Formula; Space group; Case; Functional; Remark; Result; observed
MgZnVO4; Imma; -; DFT-r2SCAN; -; bulk elastic modulus 174 GPa; -
PbSi3C4; P-43m; -; DFT-r2SCAN; -; V/N 11.9 A^3/atom; -
Mg4As2Te; I-4m2; -; HSE06 with spin-orbit coupling where it matters, averaged at 300 K, over all directions; -; HSE06 mean hole effective mass m_h* 0.84 m₀; -
ScAs5O14; P21; -; DFT-r2SCAN; -; enthalpy of formation -1.55 eV atom⁻¹; -
Ca2YTh3Sb6; C2/m; -; r2SCAN, at 300 K with vibrations; -; V(300 K) from r2SCAN with phonon contributions 32.51 A^3/atom; -
AlIrO4; Cmmm; -; DFT-r2SCAN; -; V/N 9.8 A^3/atom; -
Pd6Zn2B; Fm-3m; neutral V_Zn; DFT-r2SCAN; -; change in total supercell magnetisation on introducing a vacancy 0.00 μ_B; -
lithium niobate-type MgGeO3(10-14) surface; -; -; DFT-r2SCAN; may be polar; surface energy γ 1.58 J/m^2; -
Li4Sr3Mg2Sb2S4; P-3m1; -; r2SCAN+rVV10; -; "rigidity modulus 29 GPa; E 70 GPa"; -
D03 Mn3Si; -; -; DFT-r2SCAN; -; enthalpy of formation -0.20 eV atom⁻¹; formation enthalpy = -114 kJ/mol (298 K)
cubic perovskite SrNbO3; -; -; r2SCAN+rVV10; -; enthalpy of formation -3.15 eV atom⁻¹; -
Zr5Pt2In4(410) surface; Pnma; -; DFT-r2SCAN; -; vacuum work function 4.04 eV; -
Ba7Al2Bi; Cmc21; -; DFT-r2SCAN; -; "crystal density 4.13 g/cm3; energy above the lowest-energy combination of other phases 67 meV atom⁻¹; cohesive energy 2.72 eV atom⁻¹"; -
Sb2O5; C2/c; neutral V_O; r2SCAN with the RPA's correction; -; RPA-corrected E_vac (most electronegative element) 2.60 eV; -
Ga38As33(001) surface; P-4m2; -; DFT-r2SCAN; on the second side of (001), nearest to Ga; "H2 dissociation barrier starting from the gas-phase molecule at the r2SCAN level 0.49 eV; E_TS for H2 dissociation in r2SCAN 0.49 eV"; -
Zn12Sn5Si7N24; P1; Al_Si; r2SCAN+rVV10, against HSE06's band edges; -; "aluminum acceptor depth relative to the valence band edge 0.47 eV; depth of the defect's deepest level from the nearer band edge 0.47 eV"; -
HfMo2O8; P63/m; -; DFT-HSE06; -; theoretical minimum direct band gap 5.10 eV; -
BaTi3O7; P-1; -; DFT-r2SCAN; -; "crystal density 4.73 g/cm3; cohesive energy 6.62 eV atom⁻¹"; BaTi3O7 (phase not stated): density = 4.7 g/cm³ (given as specific gravity)
Rb4Ta5W10N20; Amm2; start: r²SCAN; G₀W₀@r2SCAN; -; "G_0W_0(r²SCAN) QP spectral weight Z at the Fermi energy 0.71; quasiparticle band narrowing at the Fermi energy (G₀W₀ on top of r²SCAN) -16 %; occupied bandwidth from G₀W₀ on top of r²SCAN 2.32 eV"; -
MgScGaO4; P2/m; -; DFT-HSE06; -; smallest HSE06 direct gap between the first and second conduction bands near the band edge (up to 5 eV) 1.33 eV; -
PbPd3O4; Imma; -; HSEsol; -; V/N 13.2 A^3/atom; -
HoZnPO; R-3m; -; DFT-r2SCAN; -; bulk elastic modulus 112 GPa; -
Sn4Os3O14; Pnnm; -; DFT-r2SCAN; -; "rigidity modulus 104 GPa; E 271 GPa"; -
La5AsSe4; I4/mmm; -; r2SCAN+rVV10; -; "elongation ratio of the Wulff shape 1; Wulff shape flatness 1.11; largest {hkl} Wulff area fraction 64 %; mean specific surface energy of the Wulff polyhedron 0.72 J/m^2; formation energy E_f of 5 nm NPs -2.016 eV atom⁻¹; {001} Wulff area fraction 36 %"; -
KW3Te3(10-10) surface; P63/m; -; r2SCAN+rVV10; -; surface energy γ 0.28 J/m^2; -
Hf2SiAs3; P-4m2; -; DFT-r2SCAN; -; V/N 18.1 A^3/atom; -
Lu2MgHfN4(100) surface; I4/mmm; -; DFT-r2SCAN; -; surface energy γ 1.25 J/m^2; -
Rh2O3(II)-type Cr2O3; -; -; DFT-r2SCAN; -; "rigidity modulus 124 GPa; E 317 GPa"; Cr2O3 (R-3c): shear modulus = 129 GPa, Young's modulus = 314 GPa (experimental value quoted through Pina et al.)
IrPt3Si2; P-4m2; -; DFT-PBEsol; -; enthalpy of formation -0.75 eV atom⁻¹; -
K2Ba3Hf2O5ClF5; P4/nmm; -; r2SCAN+rVV10; or more; "electron effective mass in the heaviest direction 50 m₀; m_h* along the heaviest direction 50 m₀"; -
Y4RhSe3; I4/mmm; -; DFT-r2SCAN; -; V/N 24.3 A^3/atom; -
Dy10TiSi9O34(001) surface; Cm; -; DFT-r2SCAN; may be polar; surface energy γ 1.55 J/m^2; -